1. V₆Mo (space group No. 148), +1.5% biaxial strain in the (0001) plane: r²SCAN+rVV10 mean atomic volume 13.6 A^3/atom
2. BaCaIrGa (space group R3m): r²SCAN mean atomic volume 32.7 A^3/atom
3. ordered Mg₀.₅Cd₀.₅SiAs₂ (space group No. 82), +1.2% uniaxial strain along [110]: r²SCAN mean atomic volume 23.7 A^3/atom
4. PtCl₂Br₂ (space group No. 10): DFT-LDA mean atomic volume 22.3 A^3/atom
5. Mg₄GeSe₅ (space group No. 87): DFT-LDA mean atomic volume 20.1 A^3/atom
6. TaVSi₂Sb₂ (space group No. 99): HSE mean atomic volume 17.0 A^3/atom
7. Ba₃ZnO (space group No. 221): r²SCAN mean atomic volume 32.5 A^3/atom
8. Ba₃Y (space group No. 187): HISS mean atomic volume 54.2 A^3/atom
9. TiSi₅Mo₂Ru₄ (space group No. 139): PET-OMAD-S (machine-learned potential) mean atomic volume 13.0 A^3/atom
10. Y₃Fe₂Mg (space group No. 123): r²SCAN (remark: doubtful: it relaxed to a cell whose proportions differ from the given one's by over 8%) mean atomic volume 23.7 A^3/atom
11. Pb3Zr2HfO9 (space group P3m1): r²SCAN mean atomic volume 14.6 A^3/atom
12. CuAu-type NbIr, -0.5% uniaxial strain along [100]: PET-OMAD-S (machine-learned potential) mean atomic volume 15.5 A^3/atom [measured: unstrained NbIr (P4/mmm): volume 15.68 Å³/atom (diffraction)]
13. Na₆B₂AsP₃ (space group No. 146): MACE-MPA-0 (machine-learned potential) mean atomic volume 22.7 A^3/atom
14. LiScIrAs (space group F-43m): MACE-MPA-0 (machine-learned potential) mean atomic volume 15.2 A^3/atom
15. Al₄P₃N (space group No. 215): DFT-LDA mean atomic volume 17.0 A^3/atom
16. BiPO₄ (space group No. 63), at 6 GPa: GGA-PBEsol mean atomic volume 12.6 A^3/atom [measured: BiPO4 (P21/m) at ambient pressure: volume 13.44 Å³/atom (diffraction)]